Crystal; Space group; Theory; Volume [Å3/atom]; measured
FeZrP; #62; r2SCAN; 14.6; -
Ga6Y; #125; r2SCAN; 18.9; volume 19.07 Å³/atom (diffraction)
CdAg2SiS4; #121; r2SCAN; 22.3; -
GeP3; #166; r2SCAN; 18.2; volume 17.81 Å³/atom (diffraction)
AlGaAg2O4; #82; r2SCAN; 13.1; -
CaLaMgAl2Si3O12(OH); P21/m; r2SCAN; 10.6; -
GaAuPt2; #123; r2SCAN; 15.5; -
WZn3N4; #121; r2SCAN; 12.1; -
MnUO4; Imma; r²SCAN+U; 13.1; volume 13.06 Å³/atom (diffraction)
Sb2S3; P-1; r²SCAN+rVV10; 28.0; Sb2S3 (Pnma): volume 24.25 Å³/atom (diffraction)
CoCr2Se4; C2/m; r2SCAN; 19.0; -
CsSbO2; C2/c; r2SCAN; 24.1; -
orthorhombic GaLiS2; -; r2SCAN; 20.1; volume 20.01 Å³/atom (diffraction)
PtZnMgO4; #74; r2SCAN; 11.0; -
TaTiFeO6; #102; r²SCAN+U; 10.9; -
tetragonal tungsten bronze Nb5Ba3O15; -; r2SCAN; 13.8; -
double perovskite OsPr2LiO6; -; r2SCAN; 12.3; -
Ba4Ti3O10; I4/mmm; r2SCAN; 13.8; -
β-NbO5P; #62; r2SCAN; 14.6; volume 14.25 Å³/atom (diffraction)
FeBa2SbO6; #225; r²SCAN+U; 13.3; -
Dy2Cr2C3; C2/m; r2SCAN; 13.4; -
TlCuSO5H; #11; r²SCAN+rVV10; 12.5; volume 12.96 Å³/atom (diffraction)
Li2VO9S2; #108; r²SCAN+U; 12.1; -
Nb3S4; #176; r2SCAN; 19.5; -